When Pd$_{2}$Au$_{3}$Ag (space group C2/m, no. 12) ((001) in-plane biaxial strain of -0.5%) is calculated with r2SCAN, the lattice constant a is 4.946 Å, the lattice constant b is 8.593 Å, the lattice constant c is 4.938 Å, the density is 15.28 g/cm³, the mean distance to the nearest neighbour is 2.848 Å and the shortest distance from Au to its first shell of neighbours is 2.843 Å. When Rb$_{2}$PdC$_{2}$ (space group P$\bar{3}$m1, no. 164) is calculated with PET-OMat-S (machine-learned potential), the volume is 27.4 Å³/atom. In experiments on it, the volume is 26.30 Å³/atom (diffraction). When a 2D sheet of iron selenide (FeSe) (ε$_{biax}$ = +1.5% in plane) is calculated with PBE (remark: doubtful), the density of states within about 0.2 eV of the Fermi level is 0.664 states/eV per atom. We ran MACE-MPA-0 (machine-learned potential) on Mg$_{3}$Y$_{2}$As$_{4}$ (space group P$\bar{4}$3m, no. 215) and found that its bulk modulus is 51 GPa. When ZnCd$_{2}$SnO$_{5}$ (space group P3m1, no. 156) is calculated with rev-vdW-DF2 (remark: doubtful), the density of states within about 0.2 eV of the Fermi level is 0.211 states/eV per atom. When KMnAs (space group P4/nmm) is calculated with PBEsol, the transverse speed of sound in a polycrystal is 2.161 km/s and the elastic Debye temperature is 248.2 K. We ran SCAN on LaNO4 (space group I41/amd) and found that its computed smallest direct gap is 3.934 eV. When WVN$_{2}$ (space group Pmm2, no. 25) is calculated with LDA, the density of states within about 0.2 eV of the Fermi level is 0.472 states/eV per atom and the mean Fermi velocity is 3.867 10⁵ m/s. When a sheet of PtSe2 is calculated with LDA, the electron affinity is 4.59 eV. When α-silicon nitride (space group P31c, no. 159) (uniaxially strained by -0.8% along [11$\bar{2}$0]) is calculated with GFN1-xTB (tight binding), the computed band gap is 4.81 eV. As measured, unstrained Si3N4 (P31c) has an optical gap of 5.6 eV (powder, diffuse reflectance edge). We ran PBE on CdZnSeS (space group Pmm2, no. 25) ((001) in-plane biaxial strain of -1%) and found that its longest distance from Zn to its first shell of neighbours is 2.480 Å and its strain normal to the (001) plane is 1.235 %. We ran PBE on TiVO$_{3}$ (space group R3c, no. 161) ((10$\bar{1}$0) in-plane biaxial strain of -1%) and found that its volume is 10.2 Å³/atom.